Calculated properties

compound & symmetry & case & method & mean atomic volume [Å3/atom] & measured \\
\hline
ThMn12-type Be12Ti & - & +2.25% biaxial strain in the (100) plane & MACE-MPA-0 (machine-learned potential) & 8.9 & - \\
NaCl-type LaS & - & at 1.5 GPa & GGA-PBEsol & 24.0 & LaS (Fm-3m) at ambient pressure: volume 25.08 Å³/atom (diffraction) \\
2H-WSe2 & P6_3/mmc & +1% biaxial strain in the (0001) plane & PET-MAD-S 1.6+D3(BJ) (machine-learned potential) & 21.2 & unstrained WSe2 (P63/mmc): volume 20.26 Å³/atom (diffraction) \\
MgVO2S & P4/mmm & - & GGA-PBE & 13.8 & - \\
cubic perovskite BaTiO3 & - & started as Pm-3m & LDA & 12.2 & volume 12.86 Å³/atom (diffraction) \\
TaP & P-6m2 & - & PET-MAD-S 1.6 (machine-learned potential) & 15.7 & - \\
CoPd & R-3m & +1.5% biaxial strain in the (10-10) plane & GGA-PBE & 13.6 & - \\
ilmenite-type LiTaO3 & R-3 & - & SevenNet-0+D3(BJ) (machine-learned potential) & 11.1 & LiTaO3 (R3c): volume 10.57 Å³/atom (293 K, diffraction) \\
byströmite (MgSb2O6) & - & -1.5% biaxial strain in the (001) plane & PET-OMat-S+D3(BJ) (machine-learned potential) & 11.2 & unstrained MgSb2O6 (P42/mnm): volume 10.97 Å³/atom (diffraction) \\
In2GaP3 & Imm2 & - & GGA-PBEsol & 23.5 & - \\
TiSiAs2O & Cm & - & GGA-PBE & 17.9 & - \\
Sc3InN4 & Cmmm & - & LDA & 11.3 & - \\
Nb4W2C3 & C2/m & - & r²SCAN & 13.5 & - \\
MnGeO3 & R3c & - & GGA-PBEsol & 9.9 & MnGeO3 (Pbca): volume 12.07 Å³/atom (diffraction) \\
InGaSeTe & Cm & -1% biaxial strain in the (100) plane & MACE-MPA-0 (machine-learned potential) & 25.9 & - \\
V2O5 & I4/mmm & - & GGA-PBEsol & 15.2 & V2O5 (Pmmn): volume 12.91 Å³/atom (diffraction) \\
B2AsP & R3m & - & rSCAN & 12.6 & - \\
MgAg6 & I4/mmm & -1% uniaxial strain along [100] & GGA-PBEsol & 16.9 & - \\
GeSiO4 & Cmmm & - & SevenNet-l3i5 (machine-learned potential) & 8.8 & - \\
GdBi2O4I & P4/mmm & at 2 GPa & GGA-PBEsol & 17.7 & GdBi2O4I (P4/mmm) at ambient pressure: volume 18.45 Å³/atom (diffraction) \\
MoN & P63/mmc & +2% biaxial strain in the (0001) plane & MACE-MPA-0 (machine-learned potential) & 10.2 & unstrained MoN (P63mc): volume 10.01 Å³/atom (diffraction) \\
Li2BiNbO6 & R-3 & at 2 GPa & PET-OMat-S (machine-learned potential) & 11.5 & - \\
LuAgAs4O12 & P-1 & - & PET-MAD-S 1.6 (machine-learned potential) & 13.9 & - \\
B2 RuV & Pm-3m & - & CHGNet 0.3.0 (machine-learned potential) & 13.7 & volume 13.50 Å³/atom (diffraction) \\
Na7MnAs4 & P-42m & at 1 GPa & GGA-PBE & 26.1 & - \\
InBP2 & P3m1 & - & revPBE & 18.7 & - \\
AuCu3Sn4 & P2/m & - & GGA-PBE & 20.9 & - \\
CuMn4AlSe8 & F-43m & - & PET-OMat-S (machine-learned potential) & 21.4 & - \\
Hg2PCl & R3m & - & SevenNet-l3i5 (machine-learned potential) & 30.3 & - \\
W3MoO12 & P4/mmm & +2% biaxial strain in the (110) plane & LDA & 13.9 & - \\
Sr2HfTiO6 & I4/m & +2.25% biaxial strain in the (001) plane & MACE-MPA-0+D3(BJ) (machine-learned potential) & 13.2 & - \\
Ru2Co2NiSi10 & R3m & - & r²SCAN & 13.5 & - \\